DFT results

Formula & Space group & System & Functional & Remark & Result & measured \\
\hline
CoGa$_{5}$Ta$_{2}$ & C222 & - & r2SCAN & - & net magnetization 0.25 Bohr magnetons per atom & - \\
tetradymite (Bi$_{2}$Te$_{2}$S) & - & strained +2.4% in shear between [11$\bar{2}$0] and [0001] & LDA & - & energy relative to the unstrained structure 1.567 meV atom⁻¹; shearing stress 0.696 GPa & - \\
Pt3Ag2Cu & P-3m1 & +2% uniaxial strain along [11-20] & PBEsol & - & computed E$_{gap}$ 0.00 eV & - \\
Nb$_{2}$TaSi$_{2}$ & P4/mbm & - & SOGGA11 & - & atomic volume 16.0 A^3/atom & - \\
WP & P6$_{3}$/mmc & relaxed from the NiAs structure type & LDA & doubtful: it includes the strain energy of another functional's geometry & total-energy difference E − E_Pnma 35.01 meV atom⁻¹ & - \\
AlGa$_{3}$PAs$_{3}$ & Pmm2 & ε_[010] = -1.5%, uniaxial & DD-r2SCANH & - & computed E$_{gap}$ 1.86 eV & - \\
Zr$_{3}$HfC & Pm$\bar{3}$m & - & MACE-MPA-0 (machine-learned potential) & - & longitudinal wave speed c$_{L}$ in a polycrystal 4.872 km s⁻¹; polycrystalline transverse sound velocity 2.567 km s⁻¹; θ$_{D}$ from the mean sound velocity 316.8 K & - \\
Li$_{2}$GeSe$_{3}$ & Imm2 & +1% isotropic strain within the (001) plane & DD-RSH-CAM & - & computed minimum direct band gap 2.214 eV & - \\
Zr2Sn2PtS10 & P-3m1 & - & HSE06+D3(BJ) & - & computed E$_{gap}$ 1.08 eV & - \\
WO2 & Fm-3m & at 5 GPa & r2SCAN & - & atomic volume 9.8 A^3/atom & WO2 (P21/c) at ambient pressure: volume 11.09 Å³/atom (diffraction) \\
Ni2AuAg & Fm-3m & on the lattice of Ni2AuSn & r2SCAN & - & lowest zone-center optical phonon frequency (negative if imaginary) 119.3 1/cm & - \\
Zn$_{4}$MoTa & F$\bar{4}$3m & fixed ZrMoZn$_{4}$ cell & HSE12 & - & computed E$_{gap}$ 0.00 eV & - \\
Al$_{3}$NiCoRu & P4mm & +2% isotropic strain within the (001) plane & PBEsol & - & electron-phonon resistivity at 300 K 10.7 μΩ cm & - \\
GaTi$_{6}$As$_{2}$ & P$\bar{6}$2m & - & PET-OMat-S (machine-learned potential) & - & Voigt–Reuss–Hill shear modulus 65.89 GPa; Hill-averaged Young's modulus 169.3 GPa; elastic stiffness constant C$_{11}$ 228.6 GPa; elastic stiffness constant C$_{12}$ 97.93 GPa; elastic stiffness constant C$_{13}$ 91.00 GPa; elastic stiffness constant C$_{33}$ 174.0 GPa & - \\
SrCa$_{2}$Br$_{6}$ & P$\bar{6}$2m & - & WC & - & formation energy -2.16 eV/atom & - \\
HgCP$_{2}$ & P2$_{1}$/c & - & r2SCAN+rVV10 & - & formation energy 0.62 eV/atom & - \\
ZrSc$_{2}$CaO$_{6}$ & R3 & strained +2.4% in shear between [11$\bar{2}$0] and [0001] & rev-vdW-DF2 & - & computed minimum direct band gap 4.396 eV & - \\
In$_{3}$Pd$_{2}$Mg & P6/mmm & - & PBEsol & - & formation energy -0.22 eV/atom & - \\
Co$_{4}$Si & I4/m & ε_[001] = -1.5%, uniaxial & r2SCAN & - & unit-cell parameter a 5.516 Å; lattice constant c 3.542 Å; ρ 8.128 g/cm3; nearest-neighbor distance averaged over all atoms 2.451 Å; shortest bond length from Co to its first coordination sphere 2.451 Å; distance from Co to its farthest first-shell neighbor 2.497 Å & - \\
WMgSrBaO$_{6}$ & F$\bar{4}$3m & at 2.5 GPa & PBEsol & - & lowest zone-center optical phonon frequency (negative if imaginary) -64.93 1/cm & - \\
InSc$_{2}$ZnN & P4/mmm & - & MACE-MPA-0 (machine-learned potential) & - & lowest zone-center optical phonon frequency (negative if imaginary) 53.55 1/cm & - \\
WSrS$_{4}$ & I4$_{1}$/a & - & HSE06 & - & atomic volume 26.6 A^3/atom & - \\
NbTaV & I4mm & - & r2SCAN-L & - & atomic volume 16.6 A^3/atom & - \\
Ag2HfI6 & R-3 & - & rVV10 & doubtful & electron effective mass m* 0.82 m_0 & - \\